Computed values

SrCaLi [P4/nmm, tetragonal]
functional: DFT (PBEsol)
volume: 39.3 Å³ per atom

MoPt2-type WPt₂, under 12 GPa
functional: DFT (r2SCAN)
remark: without LO-TO splitting
highest Γ-point phonon frequency: 202 cm⁻¹

BaSeS [Cmcm]
functional: vdW-DF3-opt1
hole effective mass (harmonic mean over directions): 0.556 m0

gamma-cesium lead iodide, uniaxially strained by -2.4% along [100]
functional: hybrid DFT (HSE06)
volume: 47.1 Å³ per atom
measured: unstrained CsPbI3 (Pnma): volume = 47.46 Å³/atom (295 K, diffraction)

W₃Pt₆Co₂Cu [Cmmm, orthorhombic]
functional: SevenNet-l3i5 (machine-learned potential)
formation energy from the elements: -0.24 eV atom⁻¹

magnesium telluride [R3̄m, rhombohedral], uniaxially strained by -1% along [112̄0]
functional: r2SCAN+D4
volume: 33.3 Å³ per atom
measured: unstrained MgTe (P63mc): volume = 33.00 Å³/atom (diffraction)

AgRh4Ti5 [P4/mmm]
functional: DFT (r2SCAN)
volumetric mass density: 8.288 g/cm^3
average distance from each atom to its closest neighbor: 2.688 angstrom
length of lattice vector a: 2.944 angstrom
c-axis lattice parameter: 17.54 angstrom
mean distance between the silver site and the 8 closest atoms: 2.894 angstrom

TaNbCN [Pmma, orthorhombic]
functional: PBEsol+DMFT
calculated band-gap energy: 0.00 eV

Ag₂Al₂Se₂TeS [P1, triclinic]
functional: DFT (r2SCAN)
remark: doubtful
hole effective mass (harmonic mean over directions): 1.072 m0

Nb₆Cu₃Ag [Amm2, orthorhombic], biaxially strained by -2.25% in the (010) plane, cell otherwise fixed
functional: DFT (r2SCAN)
electronic density of states near the Fermi level (within about 0.2 eV): 0.552 states/eV per atom
⟨σ_∥⟩ (tension positive): -9.853 GPa

H₂HgF₄ [C2/m, monoclinic], under 3 GPa
functional: r2SCAN+D3(BJ)
volume: 10.4 Å³ per atom

Ir4Sn3Pb5 [P-43m]
functional: LDA (VWN)
remark: doubtful: it includes the strain energy of another functional's geometry
alloy formation enthalpy from the Fm3̄m parent compounds IrSn₂ and IrPb₂: 18.33 meV/atom

NbMoV₂C₂ [P4mm, tetragonal]
functional: rVV10
calculated band-gap energy: 0.00 eV

YHfNi4Ga2 [P-6m2]
functional: SOGGA
calculated band-gap energy: 0.00 eV

ScGa₂AlN₄ [Cmmm, orthorhombic], ε_biax = +3% in the (010) plane
functional: DFT (PBEsol)
strain-induced change in total energy: 17.11 meV/atom
⟨σ_∥⟩ (tension positive): 9.213 GPa

calcium metatantalate [C2/m, monoclinic]
functional: SevenNet-l3i5 (machine-learned potential)
formation energy from the elements: -2.99 eV atom⁻¹